Computed values

1. ZrS3 on WSeS: r²SCAN+rVV10 with HSE06 band edges ΔE$_{c}$ (top layer relative to the bottom layer) -0.550 eV
2. Ru(10$\bar{1}$1)/monolayer MoS$_{2}$: r²SCAN+rVV10 work of separation without relaxation 1.87 J m-2, height of the monolayer above the substrate surface 1.99 Å, WF of the contact 5.06 eV, vacuum-level shift ΔE$_{vac}$ upon sheet adsorption -0.0403 eV
3. Pt(111) on top of BaGeO$_{3}$(001): r²SCAN+rVV10 shortest interatomic distance across the interface 2.14 Å, interface dipole potential 2.61 eV
4. cubic NbN(100)/Rb$_{2}$Te(111) interface: r²SCAN+rVV10 with HSE06 band edges (remark: this method failed a lab check: a barrier's change between two metals on one substrate) Schottky barrier to the conduction band 0.548 eV, Schottky barrier to the valence band 1.97 eV
5. Ga$_{0.5}$In$_{0.5}$P/In$_{0.125}$Al$_{0.5}$Ga$_{0.375}$P interface on a (001) GaAs substrate: HSE06+SOC ΔE$_{c}$ (second layer relative to the first layer) -0.168 eV, ΔE$_{v}$ (first layer relative to the second layer) 0.156 eV, calculated E$_{g}$(first layer) 1.94 eV, calculated E$_{g}$(second layer) 1.93 eV
6. wurtzite-structured ZnO(11$\bar{2}$0) covered by Pt(111): r²SCAN+rVV10 interfacial spacing d 2.04 Å
7. Fm-3m Au(111) on I4/mcm Ta2Si(112): r²SCAN+rVV10 W$_{sep}$ 3.31 J m-2, shortest interatomic distance across the interface 2.46 Å, ΔΦ (film relative to the substrate) 1.11 eV
8. P42/mnm RuO2(100) on Fm-3m BaF2(110): r²SCAN+rVV10 (remark: this method failed a lab check: work of separation) W$_{sep}$ 0.598 J m-2
9. K$_{2}$Se$_{3}$(010) on top of NaCl(100): r²SCAN+rVV10 W$_{sep}$ 0.318 J m-2, shortest interatomic distance across the interface 2.99 Å, interface dipole potential -0.636 eV
10. P63/mmc BaAgP(10-10) on F-43m InP(110): r²SCAN+rVV10 with HSE06 band edges ΔE$_{v}$ (film relative to the substrate) 1.24 eV, ΔE$_{c}$ (film relative to the substrate) 0.592 eV
11. Bi2 Ca1 La2 (space group Pnma): r2SCAN ΔH$_{f}$ -0.99 eV per atom
12. chalcopyrite silver aluminum telluride: r2SCAN V/N 30.7 Å³/atom; vs lab value: volume = 29.31 Å³/atom (diffraction)
13. MoO$_{3}$(100) grown on SrHBr(001): r²SCAN+rVV10 with HSE06 band edges ΔE$_{v}$ (film relative to the substrate) -1.94 eV, ΔE$_{c}$ (film relative to the substrate) -3.51 eV
14. Lu(0001) on top of Sc$_{2}$Si$_{2}$O$_{7}$(110): r²SCAN+rVV10 (remark: this method failed a lab check: work of separation) W$_{sep}$ 1.58 J m-2
15. Pm-3m TbMg(110) on F-43m CdTe(110): r²SCAN+rVV10 shortest interatomic distance across the interface 2.88 Å, interface dipole potential -0.532 eV
16. P63/mmc Cd(0001) on P63/mmc Hf2S(0001): r²SCAN+rVV10 W$_{sep}$ 2.36 J m-2, shortest interatomic distance across the interface 2.93 Å, ΔΦ (film relative to the substrate) -0.537 eV
17. ZrO2-ended cubic perovskite-structured BaZrO$_{3}$(001) covered by In(101): r²SCAN+rVV10 with HSE06 band edges Schottky barrier to the conduction band 1.31 eV
18. InGaN$_{2}$(100) [wurtzite (11-20)] grown on K$_{2}$Te(110): r²SCAN+rVV10 with HSE06 band edges ΔE$_{v}$ (film relative to the substrate) -0.0368 eV, ΔE$_{c}$ (film relative to the substrate) -1.22 eV
19. Pt(111) on top of NiBr$_{2}$(0001): r²SCAN+rVV10 shortest interatomic distance across the interface 3.12 Å, interface dipole potential 0.661 eV
20. monolayer SnS on TiC(100): r²SCAN+rVV10 with HSE06 band edges (remark: this method failed a lab check: a barrier's change between two contacts, against spectra) Schottky barrier to the conduction band 1.41 eV, Schottky barrier to the valence band 0.733 eV
21. CaHfO$_{3}$/CaSnO$_{3}$ interface on a (001) KNbO$_{3}$ substrate: a dielectric-dependent hybrid+SOC ΔE$_{v}$ (first layer relative to the second layer) 0.341 eV, calculated E$_{g}$(first layer) 6.68 eV, calculated E$_{g}$(second layer) 4.79 eV
22. Sr$_{2}$SnS$_{4}$(010) on top of orthorhombic BaTiO$_{3}$(010): r²SCAN+rVV10 W$_{sep}$ 1.04 J m-2, shortest interatomic distance across the interface 2.42 Å, interface dipole potential 0.00112 eV
23. I4/mmm VNi3(001) on R-3m CdCN2(01-12): r²SCAN+rVV10 shortest interatomic distance across the interface 1.93 Å, interface dipole potential 1.47 eV
24. Cmc21 BaMgF4(010) on Pn-3m Cu2O(110), fit 2: r²SCAN+rVV10 W$_{sep}$ 0.690 J m-2, shortest interatomic distance across the interface 1.94 Å, interface dipole potential -0.454 eV
25. R-3c Zr3O(11-23) on F-43m GaSb(100): r²SCAN+rVV10 with HSE06 band edges (remark: this method failed a lab check: a barrier's change between two metals on one substrate) Schottky barrier to the conduction band 0.479 eV, Schottky barrier to the valence band 0.136 eV
26. beryllium selenide (space group P6$_{3}$/mmc): HSE06 calculated E$_{g}$ 1.07 eV; vs lab value: BeSe (F-43m): band gap = 4.2 eV
27. antifluorite-structured Li$_{2}$O(111) covered by Pt(111): r²SCAN+rVV10 (remark: this method failed a lab check: a work of adhesion's change between two substrates) W$_{sep}$ 0.860 J m-2, interfacial work of adhesion (bounded above by 2γ of the metal) 0.860 J m-2, θ$_{c}$ 126 °
28. Co$_{2}$FeAl(110)/Ga$_{2}$AsP(100) [zincblende (110)] interface: r²SCAN+rVV10 with HSE06 band edges (remark: this method failed a lab check: a barrier's change between two metals on one substrate) Schottky barrier to the conduction band 0.689 eV, Schottky barrier to the valence band 1.07 eV
29. Ti$_{2}$AlC(0001) on top of As$_{2}$Te$_{3}$(100): r²SCAN+rVV10 (remark: this method failed a lab check: work of separation) W$_{sep}$ 3.32 J m-2
30. GaS(0001) on top of 6H SiC(0001)B: r²SCAN+rVV10 W$_{sep}$ 0.509 J m-2, shortest interatomic distance across the interface 2.36 Å, interface dipole potential -0.765 eV
31. NiAl(110) on HfO2(210) (polar orthorhombic hafnia structure): r²SCAN+rVV10 (remark: this method failed a lab check: a work of adhesion's change between two substrates) W$_{sep}$ 1.20 J m-2, interfacial work of adhesion (bounded above by 2γ of the metal) 1.20 J m-2, θ$_{c}$ 114 °
32. GaN covered by a-SrO: r2SCAN (remark: a learned potential made the glass) ρ (insulator) 4.12 g/cm3, electronic contribution to the insulator's dielectric constant 3.25